Calculated properties

compound & space group & system & method & remark & result & measured \\
\hline
rhombohedral BGaSb2 & R3m & - & SCAN & doubtful & density of states within about 0.2 eV of the Fermi energy 0.036 states/eV per atom & - \\
Li3Os3PdO8 & R-3m & - & DFT-LDA & - & density of states within about 0.4 eV of the Fermi energy 0.600 states/eV per atom; spin polarisation near the Fermi level -13.12 %; maximum atom-resolved spin moment 0.902 μB & - \\
tetragonal AlSe2Tl & I4/mcm & - & GW (G0W0@PBE) & - & calculated E_g (direct) 0.965 eV & - \\
GeTi3O8 & R3m & +2.4% biaxial strain in the (0001) plane & PET-OMAD-S (machine-learned potential) & - & strain energy per atom 9.771 meV atom⁻¹; average of the two in-plane principal stresses (tension taken as positive) 2.854 GPa & - \\
trigonal C2SiTi & P3m1 & +3% equibiaxial strain in (0001), other strain components zero & GGA-PBEsol & without LO-TO splitting & top zone-centre optical mode 759 cm-1 & - \\
zinc-blende CdS & F-43m & at 8 GPa & GGA-PBEsol & doubtful & ε_s 8.8 & CdS (wurtzite, P63mc) at ambient pressure: static permittivity 8.7 (298 K, clamped) \\
tetragonal PbTiO3 & P4mm & -1.2% biaxial strain in the (100) plane & revPBE & - & strain energy per atom 1.377 meV atom⁻¹; average of the two in-plane principal stresses (tension taken as positive) -1.303 GPa & - \\
TiSiO4 & F-43m & at 3 GPa & GGA-PBEsol & doubtful & harmonic average of the effective mass of holes over crystal directions 1.614 m0 & - \\
Ta2O5 & Cmmm & +3% uniaxial strain along [100] & GW (G0W0@PBE) & - & calculated electronic band gap 3.20 eV & Ta2O5 (phase not stated): band gap 4.0 eV (n-type) \\
rhombohedral AsGaInSb & R3m & - & PET-OMat-S (machine-learned potential) & - & ΔE_f -0.12 eV atom⁻¹ & - \\
Mo3SSe7W & - & two-dimensional crystal, -2% equibiaxial in-plane strain & GFN1-xTB (tight binding) & - & electron band mass 0.72 m0 & - \\
tetragonal Cs2F4Hg & I4/mmm & - & DFT-LDA & - & lowest Γ-point phonon frequency excluding acoustic modes (imaginary reported as negative) 44.90 cm-1; orientationally averaged electronic relative permittivity ε_r,∞ 2.896 & - \\
tetragonal CdS3Zn2 & I-4m2 & (001) plane strained biaxially by -1% & GGA-PBE & - & calculated electronic band gap 1.53 eV & - \\
orthorhombic Hf5N2Sc2Zr & Amm2 & -2.25% equibiaxial strain in (100), other strain components zero & PET-OMat-S (machine-learned potential) & - & strain energy per atom 17.15 meV atom⁻¹; average of the two in-plane principal stresses (tension taken as positive) -6.936 GPa & - \\
PdRu & P4/mmm & - & r²SCAN & - & density of states within about 0.2 eV of the Fermi energy 1.429 states/eV per atom; ⟨v_F⟩ 4.192 10⁵ m/s & - \\
rhombohedral Ge2TaV & R-3m & - & MACE-MPA-0 (machine-learned potential) & without LO-TO splitting & top zone-centre optical mode 248 cm-1 & - \\
cubic GeRb4S4 & P-43m & (001) plane strained biaxially by -1.5% & GGA-PBEsol & doubtful & harmonic average of the effective mass of holes over crystal directions 5.251 m0 & - \\
trigonal C4GeSi4Sn & P3m1 & at p = 2 GPa & r2SCAN+rVV10 & doubtful & density of states within about 0.2 eV of the Fermi energy 0.163 states/eV per atom & - \\
cubic strontium titanium oxide & Pm-3m & - & HSEsol & - & calculated E_g (direct) 3.572 eV & smallest direct gap 3.75 eV (perovskite, ellipsometry) \\
tetragonal Cd2LaN4Ta & I-4m2 & at p = 12 GPa & MACE-MPA-0 (machine-learned potential) & - & cell volume per atom 13.4 Å3/atom & - \\
orthorhombic ClHOSn & Pmm2 & - & GGA-PBE & - & density ρ 3.905 g/cm^3; average nearest-neighbor distance ⟨d_NN⟩ 1.812 Å; lattice parameter a 3.518 Å; lattice parameter b 3.844 Å; c lattice constant 5.383 Å; mean distance between the tin site and the 6 closest atoms 2.687 Å & - \\
rhombohedral CdHgSTe & R3m & - & PET-OMat-S (machine-learned potential) & without LO-TO splitting & top zone-centre optical mode 220 cm-1 & - \\
orthorhombic BiCl2CuS & Cmcm & +2% [100] uniaxial strain, lateral dimensions fixed & DFT-LDA & doubtful & harmonic average of the effective mass of holes over crystal directions 1.040 m0 & - \\
tetragonal lithium metathioborate & I-42d & - & GGA-PBE & - & cell volume per atom 14.9 Å3/atom & - \\
tetragonal Hf2SSeSi2 & P4mm & - & SCAN & - & ΔE_f -1.14 eV atom⁻¹ & - \\
monoclinic InO6Sr2Ta & C2/m & - & GGA-PBEsol & - & cell volume per atom 13.4 Å3/atom & volume 13.61 Å³/atom (diffraction) \\
trigonal Ge2Sc2Te5 & P-3m1 & (0001) plane strained biaxially by -1.2% & rev-vdW-DF2 & - & lattice parameter a 4.119 Å; c lattice constant 17.20 Å; density ρ 5.735 g/cm^3; average nearest-neighbor distance ⟨d_NN⟩ 2.905 Å; distance from tellurium to the closest atom in its first coordination shell 2.834 Å; maximum distance from Te to its first-shell neighbors 3.052 Å & - \\
B2NAs & P-4m2 & - & rVV10 & - & cell volume per atom 9.9 Å3/atom & - \\
orthorhombic HfO5W & Amm2 & constrained to the TiWO5 lattice & GGA-PBEsol & - & density of states within about 0.2 eV of the Fermi energy 0.083 states/eV per atom & - \\
AsP & - & sheet, -0.75% biaxial strain in its plane & HSE06@PBE & - & calculated E_g (direct) 1.247 eV & - \\
PbHfO2S & P4/mmm & at 10 GPa & GGA-PBE & - & cell volume per atom 16.4 Å3/atom & - \\
orthorhombic Ge3Si2Sn & Imm2 & -2% strain applied along the [010] axis & GGA-PBEsol & - & lattice parameter a 4.047 Å; lattice parameter b 11.88 Å; c lattice constant 5.770 Å; density ρ 4.704 g/cm^3; average nearest-neighbor distance ⟨d_NN⟩ 2.416 Å; distance from tin to the closest atom in its first coordination shell 2.593 Å & - \\